Simulation summary

Task: estimate the an estimate of Ce³⁺'s light (r²SCAN+U ΔSCF and a learned potential's force constants, scaled to measurement) result for SrSiF6 (space group R-3).
Answer: predicted energy of the 5d–4f luminescence of Ce³⁺ 4.45 eV

Q: What does an estimate of Ce³⁺'s light (PBEsol ΔSCF and a learned potential's force constants, scaled to measurement) give for ZrY₂O₅ (space group C2/c, no. 15) (remark: in a strongly distorted host)?
A: The predicted energy of the 5d–4f luminescence of Ce³⁺ is 2.76 eV.

Task: estimate the an estimate of Ce³⁺'s light (r²SCAN+U ΔSCF and a learned potential's force constants, scaled to measurement) result for ZrCa₂O₄ (space group Pbam, no. 55).
Answer: predicted energy of the 5d–4f luminescence of Ce³⁺ 2.52 eV

Task: estimate the an estimate of Ce³⁺'s light (r²SCAN+U ΔSCF and a learned potential's force constants, scaled to measurement) result for aragonite-type strontium carbonate.
Answer: predicted energy of the 5d–4f luminescence of Ce³⁺ 3.42 eV

Task: estimate the an estimate of Ce³⁺'s light (PBEsol ΔSCF and a learned potential's force constants, scaled to measurement) result for HfBa₂O₄ (space group I4/mmm, no. 139).
Answer: predicted energy of the 5d–4f luminescence of Ce³⁺ 3.32 eV

Task: estimate the an estimate of Ce³⁺'s light (r²SCAN+U ΔSCF and a learned potential's force constants, scaled to measurement) result for YRbCs₂Cl₆ (space group Fm3̄m, no. 225).
Answer: predicted energy of the 5d–4f luminescence of Ce³⁺ 3.54 eV

Task: estimate the an estimate of Ce³⁺'s light (PBEsol ΔSCF and a learned potential's force constants, scaled to measurement) result for Ca4NF5 (space group P2/m).
Answer: predicted energy of the 5d–4f luminescence of Ce³⁺ 2.50 eV

Task: estimate the an estimate of Ce³⁺'s light (r²SCAN+U ΔSCF and a learned potential's force constants, scaled to measurement) result for langbeinite-type Zr₂Ba₂Si₃O₁₂ (remark: in a strongly distorted host).
Answer: predicted energy of the 5d–4f luminescence of Ce³⁺ 3.74 eV

Task: estimate the an estimate of Ce³⁺'s light (r²SCAN+U ΔSCF and a learned potential's force constants, scaled to measurement) result for LuP3O9 (space group Cc).
Answer: predicted energy of the 5d–4f luminescence of Ce³⁺ 4.02 eV

Q: What does an estimate of Ce³⁺'s light (PBEsol ΔSCF and a learned potential's force constants, scaled to measurement) give for Ca3Al2O6 (space group P21) (remark: in a strongly distorted host)?
A: The predicted energy of the 5d–4f luminescence of Ce³⁺ is 2.42 eV.

Task: estimate the an estimate of Ce³⁺'s light (r²SCAN+U ΔSCF and a learned potential's force constants, scaled to measurement) result for Al₄La₂O₉ (space group Pbam, no. 55) (remark: in a strongly distorted host).
Answer: predicted energy of the 5d–4f luminescence of Ce³⁺ 2.85 eV

Task: estimate the an estimate of Ce³⁺'s light (r²SCAN+U ΔSCF and a learned potential's force constants, scaled to measurement) result for Ba₂TeBr₂ (space group Pnma, no. 62).
Answer: predicted energy of the 5d–4f luminescence of Ce³⁺ 2.84 eV

Task: estimate the an estimate of Ce³⁺'s light (r²SCAN+U ΔSCF and a learned potential's force constants, scaled to measurement) result for ZnLuKSe₃ (space group Cmcm, no. 63).
Answer: predicted energy of the 5d–4f luminescence of Ce³⁺ 2.66 eV

Q: What does an estimate of Ce³⁺'s light (PBEsol ΔSCF and a learned potential's force constants, scaled to measurement) give for LuBa₂SbO₆ (space group Fm3̄m, no. 225)?
A: The predicted energy of the 5d–4f luminescence of Ce³⁺ is 3.04 eV.

Task: estimate the an estimate of Ce³⁺'s light (r²SCAN+U ΔSCF and a learned potential's force constants, scaled to measurement) result for CaGeF₆ (space group R3̄, no. 148).
Answer: predicted energy of the 5d–4f luminescence of Ce³⁺ 4.39 eV

Q: What does an estimate of Ce³⁺'s light (PBEsol ΔSCF and a learned potential's force constants, scaled to measurement) give for SrCs₄H₆ (space group R3̄c, no. 167)?
A: The predicted energy of the 5d–4f luminescence of Ce³⁺ is 1.93 eV.